DFT results

formula	space group	case	experiment	method	remark	calculated electronic band gap [eV]
MgCN2	P63/mmc	+2.25% shear strain between [1-100] and [11-20]	-	B1WC	-	4.83
rutile titanium dioxide	P4₂/mnm, #136	-	band gap = 3.05 eV (rutile)	LAK	-	2.38
Al₂TaW	Cmmm, #65	-	-	r2SCAN+rVV10	-	0.00
In3GaSe2S2	Cm	-	-	B1WC	-	2.11
BaO₆SiTe	P6̄c2, #188	-	-	vdW-DF2	-	2.55
CaCu3B	P4mm	on the lattice of CaPd3B	-	r2SCAN	-	0.00
NaAgGa2Te4	I-4	-1.5% biaxial strain in the (001) plane	-	HSE06	-	1.67
N₃Ta₄	I4/mmm, #139	+0.8% uniaxial deformation along [001]	-	r2SCAN+SOC	-	0.00
Ru2Al3	I4/mmm	+2.25% shear strain between [100] and [001]	-	HSE06	-	0.00
rhombohedral BiAlO3	R3c	+2.4% biaxial strain in the (11-20) plane, other dimensions held	-	DD-RSH-CAM	-	5.15
CuHfSi₂	P4/nmm, #129	ε_biax = +2.4% in the (001) plane	-	HSE06	-	0.00
ordered Al₂Se₁.₅S₁.₅	P1, #1	-	-	PBE0	-	3.88
InN₂Ti₄Zn	P6̄m2, #187	-	-	optB88-vdW	-	0.00
Al₂CuMo₃	P2/m, #10	-	-	LDA	-	0.00
In3Al2P3Sb2	R3m	-	-	r2SCAN0	-	1.02
Cu3Co	Pmmm	-	-	HSE06	-	0.00
MoTa₃	P4/nmm, #129	-	-	HSE06	-	0.00
AgIn₂Zn	P4mm, #99	-	-	HISS	-	0.00
CsKNaRbS₂	Pmm2, #25	-	-	DD-r2SCANH	-	4.48
NbSeTe₃W	P3m1, #156	-	-	r2SCAN-L	-	0.00
B₃N₄Sc	Pm, #6	-	-	r2SCAN+SOC	-	1.09
Ba3SrHf4O12	Amm2	+3.6% biaxial strain in the (001) plane	-	HSE06	-	4.93
ZrTiPbO2	Cmcm	-	-	PBEsol	-	0.00
Ba2LuPO6	Fm-3m	-0.8% biaxial strain in the (001) plane	-	PBEsol	-	4.64
AsB₂P	P3m1, #156	3/3 SL	-	r2SCAN0	-	2.48
GaRuY	P6̄2m, #189	-	-	HSE06	-	0.00
Mo₂O₄Sr	I4₁/amd, #141	-	-	WC	doubtful: the gap is so narrow that the bands may be crossed or inverted	0.02
CdSSeZn	Pmc2₁, #26	-	Cd0.5Zn0.5S0.5Se0.5 (wurtzite, P63mc): band gap = 2.43 eV (film, 300 K, optical transmission)	HSE06	-	2.29
As₂BaO₁₁V₂	R3̄m, #166	cell parameters taken from BaTa₂As₂O₁₁	-	MS0	-	0.77
PbCdO2	Pnma	at 8 GPa	-	PBEsol	-	1.04
BrCa₃Cl₅	Amm2, #38	-	-	DD-RSH-CAM	-	7.89
Ca2PN3	Cmc21	-	-	M06-2X	-	5.80